First-principles data

1. trigonal Al₄CuRu (space group P3m1): PET-OMAD-S (machine-learned potential) mean atomic volume 14.5 Å3/atom
2. orthorhombic Be₂CdS₂Se (space group Cmc2₁): LDA mean atomic volume 17.4 Å3/atom
3. monoclinic CaNa₂SSnTe₃ (space group Cm), +1% (100) biaxial strain: r²SCAN mean atomic volume 37.7 Å3/atom
4. cubic Nb₆TaZn (space group Pm-3): MACE-MPA-0 (machine-learned potential) mean atomic volume 17.9 Å3/atom
5. monoclinic HfO2 (space group P21/c), +2% uniaxial strain along [001]: r²SCAN mean atomic volume 11.5 Å3/atom [measured: unstrained HfO2 (P21/c): volume 11.53 Å³/atom (diffraction)]
6. H4SnAs2F2 (space group C2/m): LDA mean atomic volume 14.0 Å3/atom
7. rhombohedral As₃MoTaW (space group R3): LAK mean atomic volume 16.9 Å3/atom
8. hexagonal Fe₃MgSn₂ (space group P6/mmm): optPBE-vdW mean atomic volume 17.9 Å3/atom
9. Fe9Ge (space group C2/m), at 20 GPa: r²SCAN mean atomic volume 10.8 Å3/atom
10. tetragonal Al₆Ga₄TaZr (space group I-42m): r²SCAN mean atomic volume 17.4 Å3/atom
11. orthorhombic Pd₂VW (space group Cmmm): TPSS mean atomic volume 14.5 Å3/atom
12. Mo3WSe12 (space group R-3): HSE mean atomic volume 21.4 Å3/atom